DFT results

NbSi3C2Ge2 (space group P3m1) by GFN1-xTB (tight binding) (remark: without LO-TO splitting) => highest Γ-point phonon frequency 774 cm^-1
BiInH6 (space group P4/mmm), P4/mmm order with 33% unlike pairs by r²SCAN (remark: doubtful: it includes the strain energy of another functional's geometry) => ΔE vs. Fm-3m order 9.093 meV/atom
hexagonal Co2Ti2SiGe (space group P-6m2), with the lattice vectors of Co2Ni2SiGe by GGA-PBEsol => average DOS within approximately ±0.2 eV of the Fermi level 1.013 states/eV per atom, spin polarisation in the vicinity of the Fermi level -1.23 %, highest spin magnetic moment among all atomic sites 0.614 μ_B
tetragonal ordered Ca0.5Sr0.5O2 (space group I422), uniaxial strain ε = +3% along [001] by GW (G0W0 from PBEsol) => theoretical E_gap 4.80 eV
tetragonal Ba2TiSnO6 (space group P4/mmm), biaxially strained by -2.4% in the (100) plane by GGA-PBEsol (remark: doubtful) => me* 0.65 m_0
GaAs, biaxially strained by -1.5% in the (001) plane by SevenNet-0 (machine-learned potential) => atomic volume 23.4 A^3/atom; vs measured: unstrained GaAs (F-43m): volume 22.59 Å³/atom (diffraction)
NaLiAs2Se4 (space group Cm), -1% uniaxial strain along [010] by mBJ => theoretical E_gap 0.73 eV
Ga2AlAs2Bi (space group I-4m2) by GGA-PBE => mass density 5.457 g/cm³, average nearest-neighbor distance 2.557 angstrom, cell length a 4.228 angstrom, cell length c 17.88 angstrom, ⟨dNN⟩ (Bi site, 4-fold coordination) 2.713 angstrom
Ni3Si (space group Pm-3m), on the lattice of Ni3Ge by LDA => net magnetization 0.00 μB/atom
tetragonal CoNiAl2 (space group P4/mmm), biaxially strained by +2.4% in the (100) plane by LDA => average DOS within approximately ±0.2 eV of the Fermi level 0.546 states/eV per atom, average Fermi velocity 4.017 10⁵ m/s, E(ε) − E(0) 9.413 meV/atom, mean in-plane normal stress in the tension-positive convention 6.016 GPa
trigonal Cd2HgZnTe4 (space group P3m1) by Stillinger-Weber (force field) => elastic constant C44 15.71 GPa, Poisson's ratio (Hill) 0.321, longitudinal wave speed cL in a polycrystal 3.312 km s⁻¹, polycrystalline shear wave velocity 1.700 km s⁻¹, θD from elastic constants 177.9 K
InN by r2SCAN+D3(BJ) => elastic constant C44 50.80 GPa, Poisson's ratio (Hill) 0.325, empirical-model Hv 8.541 GPa, longitudinal wave speed cL in a polycrystal 5.621 km s⁻¹, polycrystalline shear wave velocity 2.863 km s⁻¹, θD from elastic constants 383.1 K; vs measured: Vickers hardness 11.2 GPa, Debye temperature 660 K (calorimetric, fit over narrow temperature range, heat capacity Debye fit); InN (P63mc): C44 55 GPa (film, grazing-incidence inelastic x-ray scattering)
tetragonal Cs2InBiCl6 (space group P4/mmm), [110]–[001] shear strain: +4.5% by GGA-PBEsol (remark: doubtful) => average DOS within approximately ±0.2 eV of the Fermi level 0.163 states/eV per atom
tetragonal SrHfO3 by MACE-MPA-0 (machine-learned potential) => relative energy E_rel (reference: Pm-3m structure) -28.39 meV/atom
triclinic Y2Ga2AlInN6 (space group P1), P1-type order, 57% pairs of dissimilar atoms by GGA-PBE => mass density 5.341 g/cm³, average nearest-neighbor distance 2.011 angstrom, cell length a 6.046 angstrom, b 8.050 angstrom, cell length c 8.067 angstrom
In2AlAs3 (space group C222) by GGA-PBEsol => harmonic average of the effective mass of holes over crystal directions 0.068 m_0, ΔE vs. I-4m2 order -3.447 meV/atom
cubic MgHgAl4O8 (space group F-43m) by GGA-PBEsol => bulk modulus K 186 GPa
rhombohedral ordered AlSe0.5S0.5 (space group R3m) by GW (G0W0 from PBE) => theoretical E_gap 2.18 eV
ZnGeAs2 (space group P-4m2) by PBE+D3(BJ) => relative energy E_rel (reference: I-42d structure) 27.85 meV/atom
tetragonal ThTc2Si2 (space group I4/mmm), biaxially strained by +1.6% in the (001) plane by r2SCAN+SOC (remark: doubtful) => E(ε) − E(0) 3.601 meV/atom
monoclinic CrTiCN (space group Cm) by GGA-PBE => average DOS within approximately ±0.4 eV of the Fermi level 0.353 states/eV per atom, highest spin magnetic moment among all atomic sites 1.564 μ_B
cubic Ge3As4 (space group I-43d), biaxially strained by +0.8% in the (001) plane by HSEsol => theoretical lowest direct band-gap energy E_dir 0.212 eV
hexagonal LuAuGe (space group P63mc) by GGA-PBE => atomic volume 20.5 A^3/atom; vs measured: volume 19.68 Å³/atom (diffraction)
rhombohedral BiIn3O6 (space group R3), uniaxial strain ε = +3% along [11-20] by GGA-PBE => theoretical lowest direct band-gap energy E_dir 2.257 eV